* B1 AgBr: DFT (PBE) calculated widest gap near the Fermi level 0.689 eV, calculated gap between filled and empty levels 0.689 eV [expt.: band gap 2.8 eV]
* Br3ClK4 (No. 229), neutral potassium-site vacancy, 32 atoms per supercell: DFT (PBEsol) calculated widest gap near the Fermi level 4.231 eV, calculated gap between filled and empty levels 0.000 eV
* potassium scandium oxide KScO2 (No. 166), potassium-site rubidium, on 1 of 7 sublattice sites: r2SCAN meta-GGA calculated widest gap near the Fermi level 4.246 eV, calculated gap between filled and empty levels 4.246 eV
* Ga2AlP3 (P3m1): HSE06@PBE calculated widest gap near the Fermi level 2.164 eV, calculated gap between filled and empty levels 2.164 eV
* PS5Se6W6, sheet, dopant pair: middle: HSE06 hybrid DFT (remark: doubtful: a hybrid seldom loses a moment, so this one has probably kept a false state from its start) calculated widest gap near the Fermi level 1.590 eV, calculated gap between filled and empty levels 0.377 eV, net spin moment of the cell 0.000 μB, largest spin moment on one atom 0.002 μB
* hafnium tin oxide HfSn3O8 (No. 10), oxygen-site nitrogen (site 3 of 4), 6.25% N doping: DFT (PBE) calculated widest gap near the Fermi level 1.020 eV, calculated gap between filled and empty levels 1.020 eV
* lithium copper indium selenide LiCuIn2Se4 (No. 82): DFT (PBEsol) calculated widest gap near the Fermi level 0.452 eV, calculated gap between filled and empty levels 0.452 eV [expt.: LiCuIn2Se4 (alloy, I-42d): band gap 1.5 eV]
* cadmium mercury bromide CdHgBr4 (No. 115), cadmium-site silver, (001)-oriented, in-plane biaxial strain of +2%, 1 of 4 sites doped: DFT (PBE) (remark: doubtful: the moment doesn't fit the electron count, so bands are partly filled on this k-mesh) calculated widest gap near the Fermi level 1.438 eV, calculated gap between filled and empty levels 0.000 eV
* tungsten molybdenum sulfide W3MoS8 (No. 25), sulfur-site phosphorus (site 2 of 4), 6.25% P doping: r2SCAN+D3(BJ) calculated widest gap near the Fermi level 0.728 eV, calculated gap between filled and empty levels 0.000 eV [expt.: Mo0.25W0.75S2 (alloy, P63/mmc): band gap 2.27 eV (1 layer, 300 K, scanning tunnelling spectroscopy)]
* yttrium scandium indium nitride YSc2InN4 (No. 139): DFT (PBEsol) calculated widest gap near the Fermi level 0.612 eV, calculated gap between filled and empty levels 0.612 eV
* GeN4Si2 (No. 11), nitrogen-site carbon (site 2 of 4), on 1 of 16 sublattice sites: HSE06@PBE calculated widest gap near the Fermi level 2.650 eV, calculated gap between filled and empty levels 1.984 eV, net spin moment of the cell 1 μB, largest spin moment on one atom 0.233 μB
* AlB5N6 (No. 146): DFT (PBEsol) calculated widest gap near the Fermi level 4.990 eV, calculated gap between filled and empty levels 4.990 eV
* GeSi11 (No. 156): HSE06@PBE calculated widest gap near the Fermi level 0.972 eV, calculated gap between filled and empty levels 0.972 eV
* Mo3S4Se2, sheet: PBE0@PBE calculated widest gap near the Fermi level 2.742 eV, calculated gap between filled and empty levels 2.742 eV
* barium manganese oxide Ba2MnO3 (No. 15), manganese-site gallium, on 1 of 4 sublattice sites: HSE06 hybrid DFT (remark: not the ground state; doubtful) calculated widest gap near the Fermi level 0.772 eV
* Ge2SSe (No. 31), sulfur-site arsenic, 12.5% As doping: DFT-LDA calculated widest gap near the Fermi level 0.728 eV, calculated gap between filled and empty levels 0.000 eV [expt.: undoped Ge2SSe (alloy, Pnma): band gap 1.38 eV (polarised absorption and photoreflectance)]
* alpha-Ga2O3, oxygen-site nitrogen, 4.17% N doping: HSE06@PBE (remark: doubtful) calculated widest gap near the Fermi level 2.357 eV [expt.: undoped Ga2O3 (α, corundum, R-3c): band gap 5.1 eV]
* SnGe2SeTe2 (P3m1), S substituting for Te (3-fold site), 1 in 8: DFT (PBEsol) calculated widest gap near the Fermi level 0.299 eV, calculated gap between filled and empty levels 0.299 eV
* Pb2SSe (No. 166), neutral sulfur-site vacancy, +1.5% biaxial strain in the (0001) plane (cubic {111}), 28-atom supercell: HSE06@PBE calculated widest gap near the Fermi level 0.481 eV, calculated gap between filled and empty levels 0.481 eV [expt.: undoped PbS0.5Se0.5 (alloy, Fm-3m): band gap 0.33 eV (300 K)]
* gallium aluminum nitride GaAl3N4 (No. 156), neutral gallium-site vacancy, 32-atom supercell at +3% (0001) epitaxial strain: DFT (PBEsol) (remark: doubtful: the moment doesn't fit the electron count, so bands are partly filled on this k-mesh) calculated widest gap near the Fermi level 1.861 eV, calculated gap between filled and empty levels 0.000 eV [expt.: GaAl3N4 (alloy, P63mc): band gap 5.2 eV (film, doped, 295 K, photoluminescence)]
* hafnium zirconium oxide HfZrO4 (No. 115): PBE0@PBE calculated widest gap near the Fermi level 6.974 eV, calculated gap between filled and empty levels 6.974 eV
* indium aluminum arsenide In2AlAs3 (No. 156): r2SCAN meta-GGA calculated widest gap near the Fermi level 0.685 eV, calculated gap between filled and empty levels 0.685 eV
* MgZn5O6 (P3m1), neutral Zn vacancy (site 5 of 5), 36-atom cell: PBEsol+D3(BJ) (remark: doubtful: the moment doesn't fit the electron count, so bands are partly filled on this k-mesh) calculated widest gap near the Fermi level 1.116 eV, calculated gap between filled and empty levels 0.000 eV
* Ge3O8Ti (No. 12): r2SCAN meta-GGA calculated widest gap near the Fermi level 2.220 eV, calculated gap between filled and empty levels 2.220 eV